{"formula": "MgZrSe2", "sg": "P6_3/mmc", "xc": "HSE06", "calculated smallest direct gap [eV]": 1.28}
{"formula": "PbICl", "sg": "P4/nmm", "xc": "r²SCAN+rVV10", "shear modulus of elasticity [GPa]": 10, "modulus of elasticity [GPa]": 26}
{"formula": "Ag2CuNbSe4", "sg": "I-4", "xc": "HSE06", "calculated smallest direct gap [eV]": 1.33}
{"formula": "FeRh4Al3", "sg": "Im-3m", "xc": "PBE", "net magnetization [Bohr magnetons per atom]": 0.0}
{"formula": "rhombohedral SrUO4", "xc": "PBE", "calculated E_gap [eV]": 2.0}
{"formula": "Li3Mg2Zr2B2", "sg": "P-6m2", "xc": "PBE", "V/N [Å³ per atom]": 18}
{"formula": "YCuSe2", "sg": "Pnma", "xc": "r²SCAN", "V/N [Å³ per atom]": 23}
{"formula": "delafossite AgTaN2", "sg": "R-3m", "xc": "HSE06", "calculated E_gap [eV]": 1.8}
{"formula": "Li5Co3N3", "sg": "P-62m", "xc": "r²SCAN", "crystal density [g cm⁻³]": 3.37, "energy relative to the most stable decomposition products [meV/atom]": -17, "E_coh per atom [eV atom⁻¹]": 3.68, "DOS at EF [per eV per atom]": 0.15}
{"formula": "ordered Se3Br1.5Cl0.5", "sg": "P1", "xc": "HSE06", "calculated E_gap [eV]": 1.6}
{"formula": "Li2Co3O5", "sg": "P-1", "xc": "r²SCAN+U", "crystal density [g cm⁻³]": 5.42, "energy relative to the most stable decomposition products [meV/atom]": 78}
{"formula": "rhombohedral perovskite RbGeBr3", "xc": "r²SCAN", "V/N [Å³ per atom]": 36, "measured": "RbGeBr3 (Pna21): volume = 34.80 Å³/atom (diffraction)"}
{"formula": "WMnB", "sg": "Pnma", "xc": "r²SCAN", "shear modulus of elasticity [GPa]": 204, "modulus of elasticity [GPa]": 502}
{"formula": "BaRh3P3", "sg": "Fmmm", "xc": "PBEsol", "crystal density [g cm⁻³]": 6.24, "DOS at EF [per eV per atom]": 0.46}
{"formula": "PdReCl6", "sg": "R-3", "xc": "r²SCAN+rVV10", "V/N [Å³ per atom]": 21}
{"formula": "LiSr2ReN4", "sg": "P2_1/m", "xc": "r²SCAN", "net magnetization [Bohr magnetons per atom]": 0.0}
{"formula": "TiNbTe4", "sg": "P2/m", "xc": "r²SCAN+rVV10", "crystal density [g cm⁻³]": 6.62, "energy relative to the most stable decomposition products [meV/atom]": 25, "E_coh per atom [eV atom⁻¹]": 4.28, "DOS at EF [per eV per atom]": 0.59}
{"formula": "MgPdGa2", "sg": "Cmcm", "xc": "r²SCAN", "crystal density [g cm⁻³]": 6.62, "E_coh per atom [eV atom⁻¹]": 3.35, "DOS at EF [per eV per atom]": 0.28}
{"formula": "Ac2NiO4", "sg": "I4/mmm", "xc": "r²SCAN+U", "maximum on-site magnetic moment [Bohr magnetons]": 1.61, "saturation magnetization [T]": 0.00, "ferromagnetic stabilization energy relative to the lowest competing magnetic order [meV per magnetic atom]": -124}
{"formula": "Rb2Mn6CuP5", "sg": "I4mm", "xc": "r²SCAN", "crystal density [g cm⁻³]": 4.11, "energy relative to the most stable decomposition products [meV/atom]": 7, "E_coh per atom [eV atom⁻¹]": 3.53, "DOS at EF [per eV per atom]": 0.36}
{"formula": "TiBe2Ga", "sg": "Fm-3m", "xc": "r²SCAN", "maximum on-site magnetic moment [Bohr magnetons]": 0.68, "saturation magnetization [T]": 0.00, "magnitude of the spin polarisation of the Fermi-level density of states [%]": 0.0, "ferromagnetic stabilization energy relative to the lowest competing magnetic order [meV per magnetic atom]": -31}
{"formula": "BaMn(CO3)F2", "sg": "P6_3/m", "xc": "r²SCAN+rVV10", "bulk modulus B0 [GPa]": 73}
{"formula": "V3S4", "sg": "C2/m", "xc": "PBE", "formation energy from the elements [eV atom⁻¹]": -1.0}
{"formula": "CsCr2F6", "sg": "Imma", "xc": "r²SCAN+rVV10", "V/N [Å³ per atom]": 16}
{"formula": "BaCdV2O6", "sg": "Fm-3m", "xc": "r²SCAN", "crystal density [g cm⁻³]": 6.46, "energy relative to the most stable decomposition products [meV/atom]": 174, "E_coh per atom [eV atom⁻¹]": 5.39, "DOS at EF [per eV per atom]": 0.32}
{"formula": "MgMn2Ni4Al", "sg": "I41/amd", "xc": "r²SCAN", "maximum on-site magnetic moment [Bohr magnetons]": 3.69, "saturation magnetization [T]": 1.20, "magnitude of the spin polarisation of the Fermi-level density of states [%]": 42, "ferromagnetic stabilization energy relative to the lowest competing magnetic order [meV per magnetic atom]": 69}
{"formula": "Ba2ZnSb2", "sg": "Ibam", "xc": "r²SCAN", "formation energy from the elements [eV atom⁻¹]": -1.1}
{"formula": "ordered Mg0.5Zn0.5S", "sg": "P-4m2", "xc": "HSE06", "formation energy from the elements [eV atom⁻¹]": -1.3}
{"formula": "LiSbS2", "sg": "C2/c", "xc": "DD-r²SCANH with spin-orbit coupling", "minimum direct energy gap less the fundamental gap with the dielectric-dependent hybrid DD-r²SCANH [eV]": 0.03}
{"formula": "Lu2O2Se", "sg": "P-3m1", "xc": "HSE06", "calculated smallest direct gap [eV]": 3.11}
{"formula": "Li7Fe4S8", "sg": "Cm", "xc": "r²SCAN", "V/N [Å³ per atom]": 18}
{"formula": "Rb2PtO2", "sg": "Immm", "xc": "r²SCAN", "formation energy from the elements [eV atom⁻¹]": -1.1}